V2SiO4 in Fd-3m
functional: r2SCAN
average volume per atom: 9.9 Å³ per atom

NaReO4 in P3121
functional: HSE06
theoretical energy gap: 6.16 eV

K3P in P-3c1
functional: HSEsol
theoretical smallest direct gap: 0.94 eV
ρ: 1.81 g/cc
formation energy with respect to competing phases: -11 meV atom⁻¹

KEuO2 in I-42d
functional: the Hubbard-I limit (on PBEsol, with multiplets scaled to measurement)
f-ion valence in the Hubbard-I approximation: 3
energy to transfer an electron from the valence band to the f shell (Hubbard-I): 3.3 eV

AlGaO3 in R-3, rhombohedral, compare: mixture
functional: BEEF-vdW
BEEF-vdW formation energy: -2.393 eV per atom
Bayesian error estimate for the energy of formation (BEEF-vdW): 0.278 eV per atom
ensemble spread of the energy of decomposition into competing phases: 11 meV atom⁻¹
share of ensemble functionals that energetically favor it over the mixture of competing phases: 1 %

Pb5S2Br6 in C2/m
functional: HSE06+D3
theoretical smallest direct gap: 2.53 eV
ρ: 6.71 g/cc
formation energy with respect to competing phases: 19 meV atom⁻¹

AlBe2F8Rb in P-3, trigonal
functional: r²SCAN0
theoretical energy gap: 10.92 eV

LaPdSi3 in I4mm, tetragonal
functional: r2SCAN
net magnetic moment μ: 0.00 μB/atom

BaCs2O4 in I-42d, tetragonal
functional: HSE06
theoretical smallest direct gap: 4.21 eV

LaNi2Pt3 in P6/mmm, double counting: fixed, kelvin: 600
functional: PBEsol+DMFT at 600 K with a fixed double counting
DMFT magnetic-ion character of the band-edge states (lesser of the two edge values, 0 if there is no gap or a broad band defines it): 0.0 %

Fe5NbO12Ti in R3, rhombohedral
functional: r²SCAN+rVV10
maximum local magnetic moment: 3.81 Bohr magnetons
magnetisation μ_0M: 0.29 T
magnetic energy difference ΔE = E_other − E_FM (lowest-energy other order): -267.9 meV per magnetic atom

RhSn4 in Fd-3m
functional: PBE
heat of formation: -0.19 eV per atom